DFT results

r2SCAN meta-GGA run on AgAl3As2Te2 (P-4m2), (100)-plane biaxial strain: +1.6% (remark: doubtful) finished: static k value = 10.1
r2SCAN meta-GGA run on VWCN (P3m1), uniaxially strained by +1.6% along [11-20] (remark: doubtful) finished: electron-phonon resistivity at 300 K = 25.1 uOhm cm
r2SCAN meta-GGA run on Mg5S2Se3 (Imm2) finished: heat of formation = -1.54 eV per atom
HSE06+D3(BJ) run on ZrS2 (P63mc) finished: cell volume per atom = 21.6 Å^3/atom
HSE06 hybrid DFT run on Hf2NbBi (P4/mmm) finished: heat of formation = -0.20 eV per atom
Stillinger-Weber (force field) run on CdHgZn2Se4 (P-42m) finished: bulk modulus B = 59 GPa
DFT (PBEsol) run on LaPtIn3 (Fmm2) finished: DOS within ~0.4 eV of EF = 0.485 states/eV per atom
r2SCAN meta-GGA run on YCuTe2 (P-3m1) finished: electron effective mass m* = 0.40 mₑ
HISS run on Y2AlSi2 (Immm), +1% biaxial strain in the (001) plane, other dimensions held (remark: without LO-TO splitting) finished: top zone-centre optical mode = 384 cm-1
r2SCAN+D3(BJ) run on barium carbonate (BaCO3) (Imm2) finished: theoretical band gap = 4.80 eV
PBEsol+D3(BJ) run on Li3Te2 (P-3m1) finished: cell volume per atom = 21.2 Å^3/atom
MACE-MPA-0 (machine-learned potential) run on A15 niobium stannide (Pm-3n), uniaxially strained by +2% along [111] finished: lowest zone-center optical phonon frequency (negative if imaginary) = 76.94 cm-1
DFT (PBEsol) run on Ag5Cu3 (P4/mmm), uniaxially strained by -0.75% along [110] (remark: without LO-TO splitting) finished: top zone-centre optical mode = 232 cm-1
r2SCAN meta-GGA run on La4PAsSb2 (P2/m), uniaxially strained by +1% along [001] finished: cell volume per atom = 32.1 Å^3/atom
HSE06 hybrid DFT run on VTaCN (P31m) finished: theoretical band gap = 0.00 eV
HSE06 hybrid DFT run on Au2CdGeS3Se (Cm) finished: theoretical smallest valence-to-conduction band gap at the same k-point = 1.431 eV
DFT (PBEsol) run on In4BPAs4 (Imm2) finished: lowest zone-center optical phonon frequency (negative if imaginary) = -111.6 cm-1
DFT (PBEsol) run on cubic boron monoarsenide, (110)-plane biaxial strain: +2% (remark: without LO-TO splitting) finished: top zone-centre optical mode = 680 cm-1; vs experiment: unstrained BAs (zinc blende, F-43m): highest zone-centre phonon = 697.7 cm⁻¹ (single crystal, Raman spectroscopy)
r2SCAN+SOC run on Hf5Ga2C3 (R-3m), P = 4 GPa finished: DOS within ~0.2 eV of EF = 0.218 states/eV per atom
B3PW91 run on tribarium diarsenide (Ba3As2) (P-3m1) (remark: doubtful) finished: theoretical smallest valence-to-conduction band gap at the same k-point = 1.305 eV
DFT-LDA run on AlBP2 (Pmn21) finished: cell volume per atom = 15.2 Å^3/atom
PET-OMat-S+D3(BJ) (machine-learned potential) run on Zr3S2Se4 (R3) finished: bulk modulus B = 40 GPa
DFT-LDA run on ZrZnGe2 (P4/nmm) (remark: doubtful) finished: DOS within ~0.2 eV of EF = 0.205 states/eV per atom
vdW-DF-cx run on GaAl3N2As2 (P3m1) (remark: doubtful: it includes the strain energy of another functional's geometry) finished: heat of formation = -0.46 eV per atom